First-principles data

compound  symmetry  system  theory  remark  result  expt.
orthorhombic ordered Mg₀.₅Zn₁.₅Ga  Immm  Sn_Mg center, 1 out of 6  PBEsol  -  substitution energy E_sub 0.9 eV  -
tetragonal BaBiCdF (100)  P4/nmm  film 6.9 angstroms in thickness  HSE06  -  computed direct band gap 0.629 eV  -
tetragonal AlFe₂Ti₃ (101)  P4/mmm  film 11.1 angstroms in thickness  PBEsol  -  E_surf 2.5 J/m2  -
tetragonal InNb₅  P4/mmm  -  PET-OMat-S (machine-learned potential)  -  cell volume per atom 19 A^3/atom  -
orthorhombic AsHLi₂Sr  Cmcm  V_Sr× center, 40-atom simulation cell  r2SCAN+rVV10  doubtful: the moment doesn't fit the electron count, so bands are partly filled on this k-mesh  total spin magnetic moment of the cell 0.667 Bohr magnetons; maximum local spin moment 0.066 Bohr magnetons  -
NaMo6Se8  R-3  S substituting for Se (next to 4 Mo), 1 in 16  SevenNet-l3i5 (machine-learned potential)  -  substitution energy E_sub -0.3 eV  -
tetragonal Ag₄Ge₃SnSr₂  P-4m2  Ge_Ag× center (site 3 of 3), 30-atom simulation cell  PBEsol  -  density of states within about 0.4 eV of the Fermi energy 0.382 states/eV per atom  -
orthorhombic In₅Rh  Pmma  -  AM05  -  density of states within about 0.4 eV of the Fermi energy 0.371 states/eV per atom  -
monoclinic Al₆NbTi  C2/m  -  r2SCAN  -  formation energy per atom -0.5 eV per atom  -
cubic Ca₃GaO  Pm-3m  Cd_Ga center, 1 out of 8  r2SCAN-L  doubtful: it includes the strain energy of another functional's geometry  substitution energy E_sub 0.7 eV  -
orthorhombic AsGa₃In₂P₄  Imm2  -  PBEsol  -  cell volume per atom 23 A^3/atom  -
cubic Si₃U  Pm-3m  Hf_U center, dopant: Hf, 25%  r2SCAN  -  density of states within about 0.4 eV of the Fermi energy 0.633 states/eV per atom  -
rhombohedral ClH₂La  R-3m  -  rVV10  -  hole effective mass m_h* harmonically averaged over directions 0.556 m_e; arithmetic mean of the Voigt and Reuss shear moduli 22.34 GPa; VRH-averaged elastic modulus E 55.83 GPa; c11 113.9 GPa; c12 32.90 GPa  -
tetragonal AgNiZr₄ (101)  P4/mcc  film 4.1 angstroms in thickness  PBEsol  -  work function 3.7 eV  -
tetragonal Hf₄NiSi  I422  V_Hf× center, 24-atom simulation cell  r2SCAN  -  average outward relaxation of the first-neighbor shell around the defect -0.026 angstrom; displacement d_max of the most displaced host atom 0.421 angstrom  -
monoclinic MgSeTe₃Zn₃ (010)  Cm  film 6.4 angstroms in thickness  PET-OMAD-S (machine-learned potential)  -  E_surf 0.3 J/m2  -
tetragonal CaMn₄Si₄Zr  P4/mmm  Hf_Zr center, 1 out of 4  PBEsol  -  substitution energy E_sub 0.3 eV  -
CaSc2Cu9  C2/m  neutral Sc-on-Cu antisite (site 3 of 3), 36-atom cell  OFR2  doubtful: the k-mesh, or the interpolation on it, may be too coarse  density of states within about 0.4 eV of the Fermi energy 0.609 states/eV per atom  -
triclinic Cr₅NiS₈ (100)  P-1  film 10.1 angstroms in thickness  HSE06  not the ground state; doubtful  E_vac − E_VBM 5.5 eV  -
orthorhombic CuSn₈Y₄  Pmm2  -  vdW-DF2  doubtful  density of states within about 0.4 eV of the Fermi energy 0.392 states/eV per atom  -
LaCuS2  P3m1  (11-20) surface, 8.1 Å film  HSE12  -  computed direct band gap 3.145 eV  -
Sc7Rh2Se2  Imm2  -  PET-OMat-S (machine-learned potential)  -  lowest zone-center optical phonon frequency (negative if imaginary) 77.71 1/cm  -
orthorhombic Ag₃Bi₄InSr₂  C222  Mg_Ag center (4-fold site), 1 out of 9  PBEsol  -  substitution energy E_sub -0.3 eV  -
tetragonal IrO₂  P4₂/mnm  -  PBEsol  -  cell volume per atom 11 A^3/atom  volume = 10.68 Å³/atom (diffraction)
gupeiite (Fe₃Si)  -  Ti_Fe center (next to 4 Fe and 4 Si), 1 out of 24  r2SCAN  doubtful  cell length a 5.658 angstrom; mean dopant-site bond length (CN = 8) 2.541 angstrom; relative change in volume per atom 1.967 %  -
FeCoPt  I4mm  (100) surface, 5.3 Å film  r2SCAN  doubtful: it includes the strain energy of another functional's geometry  E_surf 1.8 J/m2  -
tetragonal CSSc₄Se₂  I-4m2  -  PET-OMat-S (machine-learned potential)  -  highest Γ-point phonon frequency of the simulation cell 537.7 1/cm  -
KLi2SbSe4  I-42m  (100) surface, 3.5 Å film  PBEsol  -  conduction band minimum below the vacuum level 3.9 eV  -
tetragonal CLaSi₂V₂  P4/mmm  Siᵢ× center, 24-atom simulation cell  PBEsol  -  displacement d_max of the most displaced host atom 0.502 angstrom  -
trigonal LaLuO₃  P3m1  -  MACE-MPA-0+D3(BJ) (machine-learned potential)  -  formation energy per atom -3.7 eV per atom  -
monoclinic AgGaP₂Se₆  C2  -  mTASK  -  hole effective mass m_h* harmonically averaged over directions 0.749 m_e; optical transition energy (median) 5.995 eV  -
triclinic FK₂N₂  P-1  C_N center, 1 out of 14  PBEsol  doubtful: the cell isn't fully relaxed  density of states within about 0.4 eV of the Fermi energy 0.353 states/eV per atom  -